First-principles data

[PET-OMat-S (machine-learned potential)] chalcopyrite lithium indium telluride, biaxial ε_∥ = +0.8%, (110) plane: atomic volume = 34.4 Å³/atom
[DFT (r2SCAN)] B19 TiAu (space group Pmma), biaxial ε_∥ = -1%, (100) plane: atomic volume = 16.6 Å³/atom [measured: unstrained TiAu (Pm-3m): volume 17.23 Å³/atom (diffraction)]
[PET-OMat-S (machine-learned potential)] Fe3Al (triiron aluminide) (space group Fm-3m): atomic volume = 11.7 Å³/atom
[PET-OMAD-S (machine-learned potential)] Na2MgCdAs2 (space group P-4m2): atomic volume = 22.9 Å³/atom
[r2SCAN+D3(BJ)] S (space group Cmcm), at 6 GPa: atomic volume = 19.6 Å³/atom [measured: S (Fddd) at ambient pressure: volume 25.32 Å³/atom (diffraction)]
[DFT (r2SCAN)] SrMg2PtIn (space group I4mm): atomic volume = 24.7 Å³/atom
[SCAN+rVV10] VMnAl (space group I4mm): atomic volume = 12.5 Å³/atom
[hybrid DFT (HSE06)] K2NaIBr2 (space group Immm): atomic volume = 36.0 Å³/atom
[PET-OMat-S (machine-learned potential)] Y3GaC (space group Pm-3m): atomic volume = 22.9 Å³/atom
[PET-OMat-S (machine-learned potential)] Cd4SSe2Te (space group P3m1): atomic volume = 30.5 Å³/atom
[hybrid DFT (HSE06)] PbGeTe4 (space group I422): atomic volume = 30.7 Å³/atom
[r2SCAN+SOC] Nb2IrPt5 (space group I4/mmm), uniaxially strained by -3% along [100]: atomic volume = 15.3 Å³/atom
[DFT-PBEsol] NiIn2 (space group Fm-3m): atomic volume = 19.2 Å³/atom
[hybrid DFT (HSE06)] Cd6Zn2SSe7 (space group P3m1), +1.5% biaxial strain in the (0001) plane: atomic volume = 27.6 Å³/atom
[PET-OMat-S (machine-learned potential)] W4Nb (space group P-1): atomic volume = 16.5 Å³/atom
[HSE06+D3(BJ)] HfZrTiTe3S3 (space group P1): atomic volume = 24.2 Å³/atom
[DFT-PBEsol] Ca2PtGaN (space group P4/mmm): atomic volume = 18.8 Å³/atom
[DFT (r2SCAN)] GaAl2N3 (space group I-4m2): atomic volume = 10.7 Å³/atom
[PET-OMat-S (machine-learned potential)] Ga2AlP2Sb (space group I-4m2), at 1.5 GPa: atomic volume = 23.1 Å³/atom
[MACE-MPA-0 (machine-learned potential)] NbRhGe (space group F-43m), uniaxially strained by +1% along [110]: atomic volume = 18.2 Å³/atom
[SevenNet-l3i5 (machine-learned potential)] LiNbO3-type zinc metagermanate (space group R3c): atomic volume = 10.0 Å³/atom
[PET-OMAD-S (machine-learned potential)] In2AlP2As (space group I-4m2): atomic volume = 24.5 Å³/atom
[DFT-PBEsol] Hf4Si3Ge (space group Pm): atomic volume = 16.9 Å³/atom
[hybrid DFT (HSE06)] Rb2NaInBr4 (space group P2/m): atomic volume = 37.4 Å³/atom
[DFT (r2SCAN)] orthorhombic WSnO4, biaxial ε_∥ = +2.25%, (100) plane: atomic volume = 14.2 Å³/atom [measured: unstrained WSnO4 (Pnna): volume 13.65 Å³/atom (diffraction)]
[DFT (r2SCAN)] WB2 (tungsten diboride) (space group R-3m): atomic volume = 9.6 Å³/atom [measured: WB2 (P6/mmm): volume 8.03 Å³/atom (diffraction)]
[HSE03] VRu2Zn (space group P4/mmm): atomic volume = 13.3 Å³/atom
[DFT (LDA)] YHfGa6 (space group P4/mmm): atomic volume = 16.9 Å³/atom
[HISS] PdAu2Ga (space group Fmmm): atomic volume = 16.2 Å³/atom
[DFT-PBEsol] Zn2SSe (space group P-4m2), +2.4% biaxial strain in the (001) plane: atomic volume = 21.1 Å³/atom
[HISS] Li2RaSiSe4 (space group I-42m): atomic volume = 25.9 Å³/atom
[DFT-PBEsol] FeRh2In (space group P4/mmm), at 9 GPa: atomic volume = 14.0 Å³/atom